Calculated properties

Formula	Space group	Method	Result	experiment
monoclinic AgK₂PaSe₄	P2/m	r2SCAN+rVV10 shifted to the HSE06 gap	refractive index for 589 nm light polarised parallel to the b-axis 2.66; refractive index at 589 nm approximately along c* 2.52; refractive index at 589 nm for light polarized at 8° to a 3.55	-
tetragonal Nb₃SnTa₄	P4/mmm	r2SCAN	calculated energy band gap 0.0 eV	-
orthorhombic magnesium ultraphosphate	Cmce	r2SCAN	volume 13 Å^3/atom	MgP4O11 (P21/c): volume 12.92 Å³/atom (diffraction)
rhombohedral HfMgRh₄Sc₂	R3̄m	r2SCAN	wavelength of the reflectance dip 450 nm; reflectance R(λ_dip) 33 %	-
Tl2HfI6	R-3	r2SCAN+rVV10	average Bader volume per Tl atom 34.0 Å^3; average Bader volume per Hf atom 14.0 Å^3; average Bader volume per I atom 46.2 Å^3	-
orthorhombic Mo₅NbV₆	Cmmm	r2SCAN	C11 282 GPa; C12 233 GPa; C13 160 GPa; C22 284 GPa; C23 160 GPa; C33 356 GPa	-
monoclinic NpO₁₀P₂Ra₂	C2/m	r2SCAN	Js 0.047 T	-
tetragonal CCuMnSc₂	P4/mmm	r2SCAN	density of electronic states at εF 0.40 per eV per atom	-
monoclinic Cu₃Zn₂	C2/m	r2SCAN	volume 12 Å^3/atom	-
monoclinic GaPSiSr₂	P2₁/m	r2SCAN+rVV10	electron mass parallel to the b-axis 0.28 m₀; electron effective mass me* at 19° to [101] 0.44 m₀; electron effective mass me* at 5° to [101̄] 1.3 m₀	-
tetragonal Au₂InMg₃	P4/mmm	r2SCAN	reflectance (λ = 450 nm) 80 %; reflectance (λ = 550 nm) 86 %; reflectance (λ = 633 nm) 89 %; reflectance (λ = 650 nm) 90 %	-
orthorhombic AlCu₂O₇Sr₂Y	Ima2	r2SCAN	average electron effective mass 1.00 m₀	-